HSE gives a neutral yttrium vacancy (V_{Y}) in ZnYAsO (R-3m) (32-atom cell) a theoretical widest gap in the density of states around E_F of 1.741 eV and a theoretical E_LUMO − E_HOMO of 0.000 eV. Experiment gives undoped ZnYAsO (P4/nmm) a band gap of 1.9 eV (optical).

HSE predicts that the (0 1 0) face of Zn2CaRb2Se4 (C2/m) (6.2 Å film) has a theoretical E_gap of 1.35 eV.

optPBE-vdW gives Ga5TiIn3Sb9 (P1) (close pair) (remark: doubtful: the moment doesn't fit the electron count, so bands are partly filled on this k-mesh) a total spin moment m_s of the cell of 1.75 μ_B and a maximum atom-resolved spin moment of 0.741 μ_B.

DFT-LDA gives Re substituting for Sr in Sr2SnO4 (P42/ncm) (1 in 8) (remark: doubtful: the moment doesn't fit the electron count, so bands are partly filled on this k-mesh) a total spin moment m_s of the cell of 2.883 μ_B and a maximum atom-resolved spin moment of 1.391 μ_B.

r²SCAN+SOC gives RhTeS2 (R-3m) a ΔH_f of -0.36 eV per atom.

r²SCAN predicts that a neutral fluorine vacancy (V_{F}) (next to 1 Na and 1 Nb) in NbNaCs2OF5 (I4mm) (30-atom cell, from the pure elements) has a defect formation energy of 6.84 eV.

GGA-PBEsol predicts that a neutral zinc vacancy (V_{Zn}) in ZnCd3S2Te2 (Pm) (32-atom cell, from the pure elements) has a defect formation energy of 2.61 eV.

GGA-PBEsol gives the (0 1 0) face of Al2AgSrSi (Imm2) (4.4 Å film) an electronic DOS in a window of about ±0.2 eV centered on the Fermi energy of 0.269 states/eV per atom.

r²SCAN+D3(BJ) predicts that Ga8Te5Se2S (Pm) has a ρ of 5.142 g cm⁻³, an average distance from each atom to its closest neighbor of 2.488 Å, a length of lattice vector a of 6.787 Å, a lattice parameter b of 3.940 Å, a lattice parameter c of 16.74 Å and a β (conventional cell) of 90.86 degrees.

HSE predicts that a (110) film of InGaBi2 (about 13 Å thick (on the ordered crystal's own axes), with P for the outermost Bi) has a workfunction of 4.24 eV.

r²SCANh predicts that Se substituting for I in Li3BrI2 (Imm2) (1 in 18) has a theoretical widest gap in the density of states around E_F of 3.563 eV, a theoretical E_LUMO − E_HOMO of 1.702 eV, a total spin moment m_s of the cell of 1 μ_B and a maximum atom-resolved spin moment of 0.495 μ_B.

GGA-PBEsol gives barium-site strontium (Sr_{Ba}) in Sn4Pt4Ba3 (I-42m) (1 in 9) an electronic DOS in a window of about ±0.4 eV centered on the Fermi energy of 0.609 states/eV per atom.

GGA-PBEsol predicts that Pt5Ag3Ta (Imm2) has a mean Ag–neighbor distance (12 nearest neighbors) of 2.813 Å.

HSE predicts that Sc6RuP2 (P-62m) (remark: doubtful: it includes the strain energy of another functional's geometry) has a ΔH_f of -0.93 eV per atom.

HSE predicts that the (11-20) face of Cu3NiCo2 (P3m1) (3.7 Å film) has an electronic DOS in a window of about ±0.2 eV centered on the Fermi energy of 0.228 states/eV per atom, a DOS spin polarization near E_F of -5.63 % and a maximum atom-resolved spin moment of 2.185 μ_B.

TPSSh gives Sn2HgCdAg4S4Se4 (P1) (remark: doubtful: it includes the strain energy of another functional's geometry) an energy relative to the composition-weighted average of Ag2CdSnS2Se2 and Ag2HgSnS2Se2 in their C2 forms of 0.029 meV atom⁻¹.

r²SCAN+D3(BJ)-ATM gives an isolated sheet of Mo3W2S4Se6 (Cm) (1 layer) a theoretical E_gap of 1.65 eV.

r²SCAN gives a neutral Zr-on-Rh antisite in ZrRhPdAl (I-4m2) (32-atom cell, from the pure elements) a defect formation energy of 2.54 eV.

GGA-PBEsol predicts that chalcopyrite AlAgTe2 has a ΔH_f of -0.30 eV per atom.

mBEEF gives the (1 0 0) face of MnCaSb2 (P4/nmm) (6.4 Å film) (remark: not the ground state) a workfunction of 3.83 eV.

HLE17 gives a neutral scandium-on-thallium antisite (Sc_{Tl}) (site 2 of 2) in Tl2ScRbI6 (R3) (30-atom cell) a total spin moment m_s of the cell of 2 μ_B and a maximum atom-resolved spin moment of 0.659 μ_B.

HSE06+D3(BJ) predicts that an isolated sheet of Th2S2SeH2 (R-3m) (1 layer) has an average electron effective mass of 0.53 m0.

B3PW91 gives 3R-WS2 (R3m) a theoretical E_gap of 2.01 eV. Experiment gives it an optical gap of 2.07 eV (3R).

revTPSS predicts that the (1 0 0) face of AuKTe2 (P4/mbm) (8.0 Å film) has a conduction band minimum below the vacuum level of 4.24 eV.

HSE predicts that sulfur-site chlorine (Cl_{S}) in VAg3SSe3 (R3m) (1 in 4) (remark: doubtful: it includes the strain energy of another functional's geometry) has a substitution energy E_sub of -0.41 eV.

vdW-DF3-opt1 gives the (110) surface of Rh5Pt3 (P4/mmm) (9.6 Å film) a theoretical E_gap of 0.00 eV.

MACE-MPA-0 (machine-learned potential) predicts that Cd3ZnMg2Se4Te2 (Cm) has a Hill-averaged shear modulus G_H of 16.03 GPa, an E_Hill of 42.60 GPa, a highest phonon frequency at q = 0 for the cell used in the calculation of 274.1 cm^-1, an energy relative to the composition-weighted average of MgZn2Se2Te and MgCd2Se2Te in their Cmc21 forms of -2.209 meV atom⁻¹, a Hill-averaged Poisson ratio of 0.329 and a longitudinal wave velocity of the polycrystalline aggregate of 3.657 km/s.

DFT-LDA gives germanium-site silicon (Si_{Ge}) in alpha-ThSi2-type LaGe2 (I4_1/amd) (1 in 20) (remark: doubtful: it includes the strain energy of another functional's geometry) a substitution energy E_sub of 0.13 eV.

PET-MAD-S 1.6 (machine-learned potential) gives NbTa2AsP2 (Amm2) (remark: without LO-TO splitting) a highest phonon wavenumber at q = 0 (without LO–TO splitting) of 375 cm^-1.

r²SCAN predicts that the (11-20) face of ScRbTe2 (P6_3/mmc) (6.4 Å film) has an ionization potential of 4.22 eV.

r²SCAN gives a neutral Ta vacancy (site 2 of 2) in ZrTa2MoS8 (Pmm2) (24-atom cell, from the pure elements) (remark: doubtful: it includes the strain energy of another functional's geometry) a defect formation energy of 6.21 eV.

r²SCAN+D3(BJ) predicts that the (11-20) face of RhSrF6 (R-3m) (10.8 Å film) has an ionization potential of 7.79 eV.